Volume, by material and method

KBe2(BO3)F2 (R32). Calculations give 12.47 Å³/atom with PET-OMat-S (machine-learned potential), 12.08 Å³/atom with HSE06, 11.2 Å³/atom with r2SCAN+rVV10, 11.64 Å³/atom with r2SCAN and 10.77 Å³/atom with LDA. Experiment gives 11.78 Å³/atom (diffraction).

C10H6Cl4GaNSe2 (P-1). Calculations give 14.62 Å³/atom with r2SCAN+rVV10. Experiment gives 15.53 Å³/atom (295 K, diffraction).

LiEu2(CN2)I3 (Fd-3m). Calculations give 24.36 Å³/atom with r2SCAN. Experiment gives 24.11 Å³/atom (293 K, diffraction).

C8H8N4O2 (P-1). Calculations give 8.68 Å³/atom with r2SCAN+rVV10. Measurements give 9.27 Å³/atom (295 K, diffraction).